| Crystal | Space group | Case | measured | Theory | Volume [Å³/atom] |
|---|---|---|---|---|---|
| antiperovskite Ca3SnO | Pm-3m | - | volume = 22.59 Å³/atom (diffraction) | optB86b-vdW | 22.0 |
| TaWSe4 | P-6m2 | - | - | rev-vdW-DF2 | 21.3 |
| HfSi$_{2}$Ti | P2$_{1}$/m | - | - | DFT-PBEsol | 15.7 |
| Hg$_{2}$Mg$_{3}$S$_{4}$Se | R3m | -1% isotropic strain within the (0001) plane | - | PW91 | 25.1 |
| Fe2Ru3Ni3 | Pmmm | - | - | DFT-PBEsol | 11.7 |
| TiNbAl2 | Fm-3m | - | - | r²SCAN+rVV10 | 16.3 |
| ZnSnN2 | P-6m2 | - | - | PBE+D3(BJ) | 14.9 |
| ordered In<sub>0.5</sub>Ga<sub>0.25</sub>Al<sub>0.25</sub>P | #8 | -2% (001) biaxial strain | - | CHGNet 0.3.0 (machine-learned potential) | 22.9 |
| CaO$_{4}$S | F$\bar{4}$3m | - | CaO4S (Cmcm): volume = 12.71 Å³/atom (diffraction) | SCAN | 25.3 |
| ReWSe<sub>4</sub> | P-6m2 | at 1 GPa | - | PBE+D3(BJ) | 19.2 |
| cubic NTa | - | - | NTa (P6/mmm): volume = 11.31 Å³/atom (diffraction) | CHGNet 0.3.0 (machine-learned potential) | 10.8 |
| CGeSiSn | R3m | - | - | PET-OMAD-S (machine-learned potential) | 18.3 |